Simulation summary

Formula  Space group  Case  Functional  Remark  Result  observed
YNbO4  P-4m2  -  DFT (PBEsol)  without LO-TO splitting  highest-frequency Γ mode without LO–TO splitting 647 cm⁻¹  YNbO4 (M fergusonite (monoclinic), C2/c): highest zone-centre phonon 815 cm⁻¹ (powder, Raman-active modes only, Raman spectroscopy)
rock salt SnP  No. 225  -  DFT (PBEsol)  -  formation energy -0.09 eV/atom  -
ordered Cs0.5Rb0.5Fe2As2  No. 65  -  SevenNet-l3i5 (machine-learned potential)  -  cell volume per atom 21.4 Å3/atom  -
SrZrO3  No. 99  P = 9 GPa  GLLB-SC  -  theoretical electronic band gap 6.54 eV  -
SnPtSe4  -  two-dimensional crystal  HSE06@PBE  -  theoretical smallest valence-to-conduction band gap at the same k-point 1.873 eV  -
cubic SrVO3  -  +1.2% (110) biaxial strain  DFT (PBEsol)  -  crystal density 5.490 g/cm3; average distance from each atom to its closest neighbor 2.068 Å; shortest center-to-vertex distance in the O coordination polyhedron 1.912 Å; longest center-to-vertex distance in the O coordination polyhedron 1.930 Å; perpendicular strain ε⊥ along the (110) normal -0.771 %  -
ordered Sn0.125Si0.875C  No. 8  -  PET-OMat-S (machine-learned potential)  -  cell volume per atom 11.2 Å3/atom  -
orthorhombic PbCl2  -  biaxially strained by +3.6% in the (010) plane, cell otherwise fixed  DFT (PBEsol)  -  hole effective mass mh* harmonically averaged over directions 3.599 mₑ; E_strained − E_unstrained 8.855 meV atom⁻¹; mean in-plane normal stress in the tension-positive convention 1.448 GPa  -
tetragonal GeS2  No. 122  -  PBE+D3(BJ)  -  cell volume per atom 22.9 Å3/atom  volume 22.88 Å³/atom (diffraction)
TlIn3SbBi3  Amm2  +3% biaxial strain in the (001) plane, other dimensions held  MACE-MPA-0 (machine-learned potential)  -  E_strained − E_unstrained 10.50 meV atom⁻¹; mean in-plane normal stress in the tension-positive convention 1.721 GPa  -
CaPt5  P6/mmm  -  SevenNet-0 (machine-learned potential)  -  cell volume per atom 18.6 Å3/atom  -
In  No. 229  -  DFT (LDA)  -  near-Fermi-level density of states (DOS, window half-width ≈ 0.2 eV) 0.457 states/eV per atom; average electron speed at the Fermi level 15.18 10⁵ m/s; single-crystal elastic constant C11 46.58 GPa; single-crystal elastic constant C12 50.59 GPa; single-crystal elastic constant C44 10.35 GPa  -